Calculated properties

crystal, space group, system, functional, remark, result, expt.
B2AsSb, P-4m2, -, DFT (r2SCAN), -, calculated minimum direct band gap 1.015 eV, -
rutile MgF2, -, "under biaxial strain of -3.6% in the (001) plane, other dimensions fixed", DFT (PBEsol), -, mean biaxial stress (tension positive) -9.613 GPa, -
delta-AuSn, P63/mmc, -, DFT (PBEsol), -, cell length a 4.336 Å; c-axis length 5.534 Å; mass density 11.63 g cm⁻³; mean distance to the closest neighbouring atom 2.814 Å; shortest Sn nearest-neighbour distance 2.860 Å; first-shell Sn bond distance (max.) 2.860 Å, "a = 4.322, c = 5.523 Å (NiAs type, 298 K), density = 11.6 g/cm³ (NiAs type)"
Ni6ScC2Te2, Pm, ε_biax = -1.2% in the (100) plane, DFT (PBE), -, electronic density of states near the Fermi level (within about 0.4 eV) 0.563 states/eV per atom, -
TaZrV2Si4, Pmm2, -, DFT (LDA), -, electronic density of states near the Fermi level (within about 0.2 eV) 0.700 states/eV per atom, -
PbZnSc2, P4/mmm, +1.5% [100] uniaxial strain, DFT (PBEsol), -, lowest zone-centre optic mode frequency (negative when imaginary) 86.23 cm^-1, -
TiReS3Se, P3m1, at 1.5 GPa, PBE+D3(BJ), -, volumetric change -2.848 %, -
ZrFe2C, Fm-3m, -, DFT (PBE), doubtful: it includes the strain energy of another functional's geometry, formation energy 0.9 eV atom⁻¹, -
NiCo2Ti, P4/mmm, -, DFT (PBEsol), -, mass density 8.360 g cm⁻³; mean distance to the closest neighbouring atom 2.506 Å; cell length a 3.550 Å; c-axis length 3.537 Å; mean Ti-site bond distance (CN = 12) 2.507 Å, -
TaTiO4, P-4m2, -, DFT (PBEsol), without LO-TO splitting, maximum zone-center phonon frequency (no LO-TO splitting) 694 cm^-1, -
Ga2ScLaO6, P4/mmm, -, DFT (PBEsol), -, calculated minimum direct band gap 2.466 eV, -
AuCa2Ge, Amm2, -, PET-OMat-S (machine-learned potential), -, formation energy -0.7 eV atom⁻¹, -
La2YAlO6, P4/mmm, -, DFT (PBEsol), -, formation energy -3.2 eV atom⁻¹, -
ZnCd3Te2Se2, Cmm2, ε_biax = -0.5% in the (010) plane, DFT (PBEsol), -, conduction-band effective mass 0.04 mₑ, -
SnPbLa2O6, R-3, -, DFT (PBEsol), -, elastic stiffness constant C13 43.24 GPa; elastic stiffness constant C33 116.1 GPa; elastic stiffness constant C44 33.98 GPa; Poisson's ratio (Voigt–Reuss–Hill average) 0.308; longitudinal sound speed in the polycrystalline material 4.502 km/s; transverse acoustic velocity vT in polycrystalline form 2.372 km/s, -
TiZrBa2O6, Fm-3m, -, DFT (PBE), without LO-TO splitting, maximum zone-center phonon frequency (no LO-TO splitting) 748 cm^-1, -
Nb2Ta2HfN5, I4mm, ε_biax = -1.6% in the (001) plane, DFT (PBEsol), -, atomic volume 10 Å3/atom, -
Cu2CaO4, I41/a, ε_biax = -3% in the (001) plane, DFT (r2SCAN), doubtful, direction-averaged hole mass mh (harmonic mean) 3.795 mₑ, -
β-Ga2O3, C2/m, +0.75% biaxial strain in the (010) plane, GFN1-xTB (tight binding), -, atomic volume 11 Å3/atom, "unstrained Ga2O3 (C2/m): volume = 10.44 Å³/atom (273 K, diffraction)"
zinc-blende NbN, -, -, DFT (r2SCAN), without LO-TO splitting, maximum zone-center phonon frequency (no LO-TO splitting) 408 cm^-1, -
SnGe4Si, P3m1, "-2.25% biaxial strain in the (11-20) plane, other dimensions held", DFT (PBE), -, lowest zone-centre optic mode frequency (negative when imaginary) 41.82 cm^-1, -
Mn2SbO4, P-1, -, PBE+U, -, largest atomic spin magnetic moment 4.600 μB, -
NiCoSi4, R-3m, ε_biax = +3% in the (0001) plane, CHGNet 0.3.0 (machine-learned potential), -, energy relative to the unstrained structure 10.94 meV per atom; mean biaxial stress (tension positive) 3.636 GPa, -
CdZn5S3Se3, Cm, -, DFT (LDA), -, direction-averaged hole mass mh (harmonic mean) 0.320 mₑ, -
TlBiSSe, P4/mmm, -, PBE+D3(BJ), -, calculated bandgap energy 0.0 eV, "TlBiSSe (trigonal layered, hexagonal setting, S/Se disordered, R-3m): band gap = 0.03 eV (2 K, infrared magneto-transmission)"
thortveitite-type In2Ge2O7, C2/m, -, DFT (PBEsol), -, calculated bandgap energy 2.0 eV, band gap = 4.43 eV
Al4B4N4As3P, P-6m2, ε_biax = +3% in the (0001) plane, PBE+D3(BJ), -, cell length a 6.644 Å; c-axis length 6.490 Å; mass density 3.098 g cm⁻³; mean distance to the closest neighbouring atom 1.904 Å; shortest As nearest-neighbour distance 1.922 Å; first-shell As bond distance (max.) 1.946 Å, -
VHf2Se6, -, "two-dimensional structure, biaxially strained in plane by -1.2%", DFT (PBEsol), -, mean distance to the closest neighbouring atom 2.562 Å; thickness between the outermost atoms 3.266 Å; shortest Hf nearest-neighbour distance 2.599 Å; first-shell Hf bond distance (max.) 2.671 Å, -
Cd2CaN2, I4/mmm, -, MACE-MPA-0 (machine-learned potential), -, polycrystalline shear modulus in the Voigt-Reuss-Hill approximation 10.45 GPa; Hill-averaged Young's modulus 29.75 GPa; elastic stiffness constant C11 126.9 GPa; elastic stiffness constant C12 44.75 GPa; elastic stiffness constant C13 34.70 GPa; elastic stiffness constant C33 105.9 GPa, -
Al2YLaO6, R32, -2% [0001] uniaxial strain, HSE06@PBE, -, calculated bandgap energy 6.7 eV, -
MgO, P63mc, -, MACE-MPA-0+D3(BJ) (machine-learned potential), -, atomic volume 12 Å3/atom, MgO (Fm-3m): volume = 9.33 Å³/atom (diffraction)
BiIn2F, P4/nmm, ε_biax = -0.8% in the (001) plane, PBE+D3(BJ), -, cell length a 4.040 Å; mass density 7.543 g cm⁻³; mean distance to the closest neighbouring atom 2.797 Å; shortest F nearest-neighbour distance 2.468 Å; first-shell F bond distance (max.) 2.468 Å, -